NaCl-type LuS by r2SCAN meta-GGA => EPC constant λ 0.897, electron mean free path at 300 K 3.554 nm
hcp Sr by DFT (PBEsol) (remark: doubtful) => EPC constant λ 0.231, electron mean free path at 300 K 19.42 nm
Cu, at 3 GPa by r2SCAN meta-GGA => EPC constant λ 0.120, electron mean free path at 300 K 41.47 nm [measured: Cu (Fm-3m) at ambient pressure: electron–phonon coupling constant = 0.08 (femtosecond pump-probe reflectivity)]
Al by DFT (PBEsol) => EPC constant λ 0.406, electron mean free path at 300 K 23.12 nm [measured: electron–phonon coupling constant = 0.38 (by McMillan's formula, inverted McMillan formula from Tc and the Debye temperature)]
WC-type NbN, -1% uniaxial strain along [11-20] by DFT (PBEsol) (remark: doubtful) => EPC constant λ 0.100, electron mean free path at 300 K 22.20 nm [measured: unstrained NbN (phase not stated): electron–phonon coupling constant = 0.95 (femtosecond pump-probe reflectivity)]
body-centered cubic V, at 4 GPa by DFT (PBEsol) (remark: doubtful) => EPC constant λ 1.685, electron mean free path at 300 K 1.582 nm [measured: V (Im-3m) at ambient pressure: electron–phonon coupling constant = 0.6 (empirical, from tunnelling or Tc measurements)]
Pt in Fm-3m by r2SCAN meta-GGA (remark: doubtful) => EPC constant λ 0.691 [measured: electron–phonon coupling constant = 0.6 (empirical, from tunnelling, Tc and specific heat)]
SrAl2 in Fd-3m, No. 227, on the lattice of SrRh2 by r2SCAN meta-GGA => EPC constant λ 0.311, electron mean free path at 300 K 11.61 nm